First-principles data

formula, symmetry, case, functional, remark, result, experiment
GaTeI, Pnnm, "gap: own, wavelength: 589, thickness: 500", r2SCAN+rVV10, -, Δn at 589 nm 0.543, -
PbGeTe₂, R3m, -, r2SCAN+rVV10, -, theoretical minimum direct band gap 0.98 eV, -
UIr3B2, P6/mmm, -, DFT-r2SCAN, -, density 17.11 g/cm³; energy relative to the most stable decomposition products -22 meV atom⁻¹; cohesive energy 7.15 eV per atom; density of states at the Fermi level 0.36 per eV per atom, -
Li4Ba3Sb4, Immm, -, DFT-r2SCAN, -, density 4.81 g/cm³; energy relative to the most stable decomposition products -8 meV atom⁻¹; cohesive energy 3.12 eV per atom; density of states at the Fermi level 0.05 per eV per atom, -
β-CdC₂O₄, -, -, DFT-r2SCAN, without LO-TO splitting, highest phonon wavenumber at q = 0 (without LO–TO splitting) 1627 cm⁻¹, -
In(TeO₃)F, P2₁/c, -, DFT-HSE06, -, theoretical minimum direct band gap 4.98 eV; theoretical energy gap including spin-orbit interaction 4.83 eV, -
PdSn2, Fm-3m, -, DFT-PBE, -, average volume per atom 23.4 Å³/atom, PdSn2 (I41/acd): volume 21.37 Å³/atom (diffraction)
Ag₂PdCl₆, R-3, -, DFT-r2SCAN, -, "m*_DOS,h 12.248 m_0; splitting between the top two valence bands at the VBM 0.00 eV", -
SrTiTeO₆, P312, -, DFT-HSE06, -, theoretical bandgap energy 4.30 eV, -
Ir2AlSi2, P-3m1, -, r2SCAN+rVV10, -, principal component of the electric field gradient at the aluminum nucleus 3.81 10²¹ V/m²; asymmetry parameter of the electric field gradient at the aluminum site 0.00; highest ²⁷Al NQR frequency 4.05 MHz; ²⁷Al quadrupolar coupling constant 13.51 MHz, -
spinel MgZr₂S₄, -, -, DFT-r2SCAN, -, density 3.68 g/cm³; energy relative to the most stable decomposition products 86 meV atom⁻¹; cohesive energy 5.28 eV per atom; density of states at the Fermi level 0.53 per eV per atom, -
TlIn₂Cl₃, Cmcm, -, DFT-r2SCAN, -, electron effective mass in the lightest direction 0.22 m_0; largest principal value of the conduction-band effective mass tensor 0.39 m_0; electron DOS mass 0.53 m_0; vertical energy gap from the conduction band edge to the next band up 1.24 eV; closest approach in energy of the next band to the lowest conduction band in the vicinity of the CBM 0.56 eV; minimum eigenvalue of the hole effective-mass tensor 0.25 m_0, -
C₄H₅O₂N₃, P1, -, r2SCAN+D4, -, enthalpy of formation -0.10 eV per atom, -
LiSH, R3m, -, r2SCAN+rVV10, -, electron effective mass 0.70 m_0, -
LaInSb₂, Cmcm, -, "phonons alone in PBEsol, at 300 K", -, electron MFP at 300 K 9.7 nm, -
PbPdF₄, I4/mcm, temperature: 300, DFT-r2SCAN, -, "lattice thermal conductivity along the most conductive direction at 300 K (BTE, r2SCAN) 2.29 W/(m·K); minimum over directions of the lattice thermal conductivity κ_l at 300 K from r2SCAN Boltzmann transport 1.70 W/(m·K); κ_ph anisotropy ratio (max/min, 300 K, r2SCAN-BTE) 1.35; average LTC at 300 K excluding isotope scattering, from r2SCAN Boltzmann transport calculations 1.90 W/(m·K); mean relative phonon linewidth at 300 K (r2SCAN) 5.8 %; coherence fraction κ_C/(κ_P + κ_C) at 300 K from r2SCAN BTE calculations 18 %", -
CuSnTaS₅, P2₁/m, -, DFT-r2SCAN, -, electron effective mass 0.62 m_0, -
rock-salt KBr, Fm-3m, -, r2SCAN+rVV10, -, enthalpy of formation -1.98 eV per atom, "formation enthalpy -392.1 kJ/mol (298 K, thermochemical tables)"
Ba₃BeO₃Te, P6₃/mmc, -, DFT-HSE06, -, theoretical bandgap energy 4.02 eV, -
HoZnBiO, P4/nmm, -, DFT-r2SCAN, -, density 9.43 g/cm³; energy relative to the most stable decomposition products 118 meV atom⁻¹, -
Ca₂HgBr₆, P-31m, "gap: HSE06, wavelength: 589, thickness: 500", DFT-PBE, -, theoretical E_P at the smallest direct gap 0.56 eV, -
Cs₃Ag₂Ge₂Cl₉, Cm, -, "r2SCAN, averaged at 300 K", -, mean hole effective mass m_h* 0.39 m_0, -
Cs₂Ca₂Zn₂Te₇, C2/m, -, r2SCAN+rVV10, -, density 4.99 g/cm³; cohesive energy 3.13 eV per atom, -
AuTe2Cl, Cmcm, "temperature: 300, doping: 20", scattering in proportion to the density of states in r2SCAN with spin-orbit coupling, -, "n-type Seebeck coefficient S (n = 10²⁰ cm⁻³, T = 300 K, scattering rate ∝ DOS) 34 uV/K; p-type Seebeck coefficient S (10²⁰ cm⁻³, 300 K, DOS-proportional scattering) 57 uV/K", -
SrHg₂Cd, Fm-3m, "wavelength: 633, thickness: 10", DFT-PBEsol, -, "chroma C* 23; fraction of incident solar radiation absorbed by a flat surface 23 %; T_vis (daylight, 10 nm thick film) 47 %; energy width of the hyperbolic regime 0.00 eV; reflectance contrast between polarisations at 633 nm 0 points", -
CaCu₂Zn₃, P6/mmm, -, DFT-PBEsol, -, minimum eigenvalue of the electron-phonon resistivity tensor ρ_e-ph at 300 K 6.59 micro-ohm cm; ρ_max/ρ_min over crystal directions 1.65; resistivity of a square wire of width 8 nm at 300 K 12.9 micro-ohm cm, -
SmB₂C₂, P4/mbm, -, DFT-r2SCAN, -, enthalpy of formation -0.52 eV per atom, -
ScW2C, I4/mmm, -, DFT-r2SCAN, -, minimum directional plasma frequency 4.56 eV; maximum plasma frequency over all directions 4.72 eV; v_F (rms) 4.27 10⁵ m/s; product of bulk resistivity and electron mean free path 10.6 10⁻¹⁶ Ω m²; (ρλ)_min (best transport axis) 10.5 10⁻¹⁶ Ω m²; resistivity times electron mean free path along the axis where the product is largest 10.8 10⁻¹⁶ Ω m², -
KSbTe₂, P6₃/mmc, -, r2SCAN+rVV10, -, density 4.91 g/cm³; energy relative to the most stable decomposition products 7 meV atom⁻¹; cohesive energy 2.79 eV per atom, -
Ni₃GeSb, P-6m2, -, "r2SCAN, from the optical spectrum", -, Drude plasma frequency 4.81 eV, -
ScMgGe, Pnma, "wavelength: 633, thickness: 10", "PBE, for the best-conducting or the mean polarisation", -, lowest plasmon energy for the most conductive or the average polarisation 14.44 eV, -
GaThN, P4/nmm, -, r2SCAN+rVV10, -, optical transmission window width above the lowest-energy plasmon 0.00 eV; energy width of the hyperbolic regime 1.98 eV; chroma C* 14; CIELAB lightness 79; a* value 2; CIE 1976 colour parameter b* 13, -